DFT results

- PbS2Sn (Pmn21): rev-vdW-DF2 volume 25.5 A^3/atom
- LaMgNi2S6 (Fm-3m): DFT-r2SCAN volume 18.3 A^3/atom
- Ga3AlP4 (Amm2), +2% biaxial strain in the (001) plane: PET-OMAD-S (machine-learned potential) volume 20.6 A^3/atom
- HfGeSi4N8 (R3m): DFT (LDA) volume 9.3 A^3/atom
- Ba2NbO6Ru (P4/mmm), -1.5% biaxial strain in the (110) plane: vdW-DF2 volume 14.3 A^3/atom
- iron oxyfluoride (Pmn21), -1.2% biaxial strain in the (001) plane: DFT-r2SCAN volume 10.8 A^3/atom
- ZrTi2Nb2N5 (R3m): PET-MAD-S 1.6 (machine-learned potential) volume 10.6 A^3/atom
- nickeline (nickel arsenide): DFT-PBEsol volume 13.9 A^3/atom [lab value: volume 14.07 Å³/atom (diffraction)]
- MnPtGa (P63/mmc), -0.8% biaxial strain in the (0001) plane: SevenNet-0 (machine-learned potential) volume 15.0 A^3/atom [lab value: unstrained MnPtGa (P63/mmc): volume 15.08 Å³/atom (diffraction)]
- GeSi4 (R3m), +1% uniaxial strain along [0001]: PET-OMAD-S (machine-learned potential) volume 20.6 A^3/atom
- Cd2S8SeTeZn8 (Pm), -1.5% uniaxial strain along [100]: DFT-PBEsol volume 21.3 A^3/atom
- alpha-H2LiN (I-4), -4.5% biaxial strain in the (110) plane: DFT-PBEsol volume 7.2 A^3/atom [lab value: unstrained H2LiN (I-4): volume 8.13 Å³/atom (diffraction)]
- cubic perovskite CsF3Hg, +1.2% biaxial strain in the (001) plane: DFT-PBEsol volume 19.5 A^3/atom [lab value: unstrained CsF3Hg (Pm-3m): volume 19.09 Å³/atom (diffraction)]
- AlGaN4Sc2 (P4/mmm): DFT-PBE volume 10.5 A^3/atom
- HfTaNb2N4 (C2/m), +2% uniaxial strain along [100]: DFT-PBE volume 11.1 A^3/atom
- LiSeTeY (P3m1): MACE-MPA-0 (machine-learned potential) volume 26.4 A^3/atom
- CaCu5-type LaCo5 (P6/mmm), at 6 GPa: MACE-MPA-0 (machine-learned potential) volume 14.0 A^3/atom [lab value: LaCo5 (P6/mmm) at ambient pressure: volume 14.96 Å³/atom (diffraction)]
- B2 LuIr (Pm-3m), +1% biaxial strain in the (001) plane: MS2 volume 18.3 A^3/atom [lab value: unstrained LuIr (Pm-3m): volume 18.46 Å³/atom (diffraction)]
- AlIn2O6Y (P3m1), at 9 GPa: DFT-r2SCAN volume 11.3 A^3/atom
- GaIn2PSb2 (I-4m2): revTPSS volume 29.8 A^3/atom
- AlB2-type scandium diboride, -1% uniaxial strain along [1-100]: MACE-MPA-0 (machine-learned potential) volume 10.0 A^3/atom [lab value: unstrained ScB2 (P6/mmm): volume 10.08 Å³/atom (diffraction)]
- Li8HfO6 (R-3), -1% biaxial strain in the (0001) plane: DFT-PBEsol volume 8.8 A^3/atom
- GeSi5 (Cm), +2.4% biaxial strain in the (001) plane: PET-OMAD-S (machine-learned potential) volume 22.7 A^3/atom
- cubic SrHfO3 (Pm-3m): DFT-PBEsol volume 13.8 A^3/atom